DFT results

LiH (R3m), ε_biax = -4.5% in the (0001) plane, all other strains zero by r2SCAN+D4 → lowest optical phonon at the zone centre (negative if imaginary) 240.4 cm⁻¹, mean electronic relative permittivity 3.852, long-wavelength refractive index (mean over directions) 1.962, birefringence (extraordinary less ordinary index) 0.038; vs expt.: unstrained LiH (Fm-3m): refractive index 1.9 (prism indices at 436-589 nm extrapolated to infinite wavelength); unstrained LiH (NaCl type, Fm-3m): electronic permittivity 3.6 (infrared reflectivity oscillator fit)
BiGaWO₆ (P312) by r2SCAN+D3(BJ) → hole mass (harmonic mean over directions) 0.570 m_e
Se2Cl (C2/m) by r2SCAN+D3(BJ) → theoretical smallest direct gap 1.281 eV
BaMgTe₂ (Cm) by TASK → theoretical band gap 2.73 eV
Cs2ZnF4 (I4/mmm) by r²SCAN → static permittivity 7.9
La₆Sb₃SeS₂ (C2/m) by PBEsol → volume 29.8 Å³/atom
NaAgAl₂S₂Te₂ (C2) by PBEsol → bulk modulus 37 GPa
BeCdSe₂ (P4̄m2), ε_biax = +1% in the (001) plane, all other strains zero by r²SCAN → mean distance to the nearest neighbour 2.391 Å, shortest distance from Cd to its first shell of neighbours 2.639 Å, longest distance from Cd to its first shell of neighbours 2.639 Å
Tl₂In₃Br₃I₂ (C2/m) by PET-OMAD-S (machine-learned potential) → bulk modulus 16 GPa
Al₃NP₂ (Imm2) by PBEsol (remark: doubtful: the gap is so narrow that the bands may be inverted) → mean electron mass 0.34 m_e
YCuAg (C2/m) by PBEsol → lowest optical phonon at the zone centre (negative if imaginary) 93.50 cm⁻¹, electron-phonon coupling constant λ 0.268, electrons' mean free path at 300 K 9.254 nm
Zr3S5Te (P3m1) by HSE06+D3(BJ) → density of states within about 0.2 eV of the Fermi level 0.158 states/eV per atom
LuZnGa₃ (I4mm), constrained to the LaZnGa₃ lattice by PBEsol → mean distance to the nearest neighbour 2.614 Å, mean distance from the Lu site to its 16 nearest neighbours 3.324 Å
Ba₂CoAuN (P4/mmm) by SOGGA → elastic constant C33 258.7 GPa, elastic constant C44 20.84 GPa, Poisson's ratio (Hill average) 0.301, longitudinal speed of sound in a polycrystal 3.743 km/s, transverse speed of sound in a polycrystal 1.996 km/s, elastic Debye temperature 236.5 K
TaS₂ (R3̄m), sheared by +2.25% between the [112̄0] and [11̄00] axes by HSE06+D3(BJ) → lowest optical phonon at the zone centre (negative if imaginary) 237.0 cm⁻¹
K₄SiGeP₄ (I222), uniaxial strain ε = +2% along [001] by PBEsol → static permittivity 10.8